Calculated properties

Q: What does rev-vdW-DF2 give for TiMoS2Te2 (space group P-6m2) (biaxially strained by +1% in the (0001) plane)?
A: The volume is 21.7 Å³ per atom.

Q: What does PBE+D3(BJ) give for AlB5P6 (space group P-62m) (at p = 4 GPa)?
A: The volume is 14.7 Å³ per atom.

Q: What does rev-vdW-DF2 give for VMoTe4 (space group P-6m2)?
A: The volume is 25.2 Å³ per atom.

Task: estimate the PBEsol result for VTaO4 (space group P-4m2).
Answer: volume 9.8 Å³ per atom

Q: What does WC give for KAlMo2O8 (space group P-3m1) (at p = 1.5 GPa)?
A: The volume is 15.2 Å³ per atom.

Q: What does PBE give for SnC8Si (space group Cm)?
A: The volume is 8.4 Å³ per atom.

Task: estimate the rigid-ion Morse (force field) result for Mg3Zn2O5 (space group C2/m) (-3% axial strain in the [001] direction).
Answer: volume 9.2 Å³ per atom

Task: estimate the PBE result for CdGeH3F3 (space group Pmmm).
Answer: volume 15.3 Å³ per atom

Task: estimate the r²SCAN+D3(BJ) result for WMo3S6Se2 (space group Cm) (biaxially strained by +3% in the (100) plane).
Answer: volume 19.4 Å³ per atom

Q: What does PET-OMat-S (machine-learned potential) give for Fe3CoB4 (space group Pm) (-1% axial strain in the [001] direction)?
A: The volume is 7.9 Å³ per atom.

Q: What does SevenNet-l3i5+D3(BJ) (machine-learned potential) give for BiTaO4 (space group Cmc21) (-0.75% axial strain in the [100] direction)?
A: The volume is 13.9 Å³ per atom.
Experiment gives unstrained BiTaO4 (Pnna) a volume of 13.72 Å³/atom (diffraction).

Task: estimate the MACE-MPA-0 (machine-learned potential) result for FePt2Ni (space group Pmmm).
Answer: volume 13.7 Å³ per atom

Q: What does r2SCAN give for B2 NiAl?
A: The volume is 11.7 Å³ per atom.
Measurements on it find a volume of 11.96 Å³/atom (diffraction).

Q: What does PBE give for HfZrW3Ti3Si8 (space group Pmm2) (biaxially strained by -1.2% in the (001) plane)?
A: The volume is 15.6 Å³ per atom.

Q: What does PBE give for C40 CrSi2?
A: The volume is 11.9 Å³ per atom.
In the lab, it shows a volume of 12.02 Å³/atom (diffraction).

Q: What does PET-MAD-S 1.6 (machine-learned potential) give for zircon-type ScPO4 (space group I41/amd) (+1.5% axial strain in the [110] direction)?
A: The volume is 10.6 Å³ per atom.
In the lab, unstrained ScPO4 (I41/amd) shows a volume of 10.43 Å³/atom (diffraction).